* ordered Ta0.5Nb0.5P (#44), +0.5% uniaxial strain parallel to [010]: PBE volume 16.0 A^3/atom
* Ge2N4Si (#122), ε_biax = -3.6% in the (001) plane, all other strains zero: HSE06@PBE computed E_g (direct) 4.839 eV
* wurtzite CSi, hexagonal wurtzite as starting point: Tersoff (force field) volume 10.4 A^3/atom; vs experiment: volume 10.34 Å³/atom (diffraction)
* silver potassium indium fluoride (Ag2KInF6) (#225): PBEsol volume 17.6 A^3/atom
* cobalt zinc oxide (Co2ZnO3) (#12), spin-paired calculation: r2SCAN (remark: doubtful: it includes the strain energy of another functional's geometry) relative energy (reference: run with ferromagnetic initial moments) 907.6 meV per Co atom
* hexagonal BN, ε_biax = +2.4% in the (0001) plane, all other strains zero: rev-vdW-DF2 computed E_g (direct) 3.316 eV; vs experiment: BN (hexagonal (layered), P63/mmc): smallest direct gap 6.42 eV (film, 300 K, photocurrent excitation spectroscopy)
* elpasolite Cs2F6InK (#225): PBEsol electron effective mass m* 0.53 mₑ
* chalcopyrite AgInS2 (#122), under biaxial strain of -2% in the (110) plane: r2SCAN lattice parameter a 5.904 angstrom, cell length c 11.10 angstrom, density ρ 4.927 g/cm3, avg. NN distance r_NN 2.486 angstrom, smallest first-neighbour distance of silver 2.545 angstrom, longest Ag bond length in the first coordination shell 2.549 angstrom; vs experiment: unstrained AgInS2 (I-42d): a = 5.876, c = 11.201 Å (X-ray diffraction); unstrained AgInS2 (chalcopyrite, I-42d): density 5 g/cm³ (X-ray)